DFT results

At the DFT-r2SCAN level, GaLiSeS in I212121 (+0.75% biaxial strain in the (001) plane) shows an atomic volume of 21.7 Å3/atom.

According to DFT-PBEsol, KVOBr3Cl in P1 (remark: doubtful) has an average high-frequency dielectric constant of 5.021 and a mean long-wavelength refractive index of 2.241.

According to PET-OMAD-S (machine-learned potential), GaNaSi in P4/nmm has a polycrystalline shear modulus in the Voigt-Reuss-Hill approximation of 14.66 GPa, a polycrystalline Young's modulus (Hill) of 38.74 GPa, an elastic stiffness coefficient c11 of 55.38 GPa, an elastic stiffness coefficient c12 of 42.97 GPa, an elastic stiffness coefficient c13 of 20.57 GPa and an elastic stiffness coefficient c33 of 52.46 GPa.

At the DFT-r2SCAN level, RhNb in P4/mmm shows a lattice parameter a of 2.852 Å, a lattice constant c of 3.845 Å, a theoretical density of 10.40 g cm⁻³ and an average nearest-neighbor distance ⟨dNN⟩ of 2.786 Å. When it is measured, a = 2.842, c = 3.809 Å (diffraction).